Crystal  Space group  System  measured  Method  Mean atomic volume [Å³ per atom]
cubic Mg2Si  Fm-3m, cubic  +1% biaxial strain parallel to (111)  unstrained Mg2Si (Fm-3m): volume 21.34 Å³/atom (diffraction)  SevenNet-0+D3(BJ) (machine-learned potential)  20.9